Calculated properties

Q: What does GW (G0W0 from HSE06) give for stannite-type CdCu<sub>2</sub>GeTe<sub>4</sub> (uniaxially strained by -0.8% along [001])?
A: The theoretical electronic band gap is 0.6 eV.

Task: estimate the HISS+SOC result for PtS [P42/m] (+1.5% biaxial strain in the (001) plane, other dimensions held).
Answer: theoretical electronic band gap 1.8 eV
As measured, unstrained PtS (P42/mmc) has a band gap of 1.4 eV (powder, diffuse reflectance).

Task: estimate the PBEsol+U result for PtPdEuCaGe<sub>6</sub> [No. 38].
Answer: theoretical electronic band gap 0.0 eV

Task: estimate the HSE06 result for Al<sub>2</sub>Ti [No. 191].
Answer: theoretical electronic band gap 0.0 eV

Q: What does PBEsol give for LuRb<sub>2</sub>SbTe<sub>4</sub> [No. 10]?
A: The theoretical electronic band gap is 1.2 eV.

Q: What does GW (G0W0 from PBE) give for Na<sub>2</sub>KSb [No. 225] (+1.6% (001) biaxial strain, out-of-plane dimension fixed)?
A: The theoretical electronic band gap is 1.4 eV.
As measured, Na2KSb (cubic, AlCu2Mn type, Fm-3m) has a band gap of 1.0 eV (p-type).

Task: estimate the BLYP result for VW<sub>3</sub>Hf<sub>2</sub>C<sub>6</sub> [No. 156].
Answer: theoretical electronic band gap 0.0 eV

Q: What does rev-vdW-DF2 give for ThSi2-type YSi2 [I41/amd] (+0.5% biaxial strain in the (001) plane)?
A: The theoretical electronic band gap is 0.0 eV.
Experiment gives unstrained YSi2 (phase not stated) a band gap of 0 eV (metallic, no gap).

Task: estimate the optB88-vdW result for HgPt<sub>2</sub>Fe [No. 123] (keeping the FePt<sub>2</sub>Zn lattice).
Answer: theoretical electronic band gap 0.0 eV

Q: What does HSE06 give for Zr<sub>2</sub>SrCa<sub>2</sub>O<sub>7</sub> [No. 139]?
A: The theoretical electronic band gap is 4.6 eV.

Task: estimate the HSE06 result for NbTaCa<sub>4</sub>N<sub>6</sub> [No. 5].
Answer: theoretical electronic band gap 1.9 eV

Q: What does DD-RSH-CAM give for HfCu<sub>2</sub>BaS<sub>4</sub> [No. 23] (uniaxially strained by -1.2% along [100])?
A: The theoretical electronic band gap is 3.1 eV.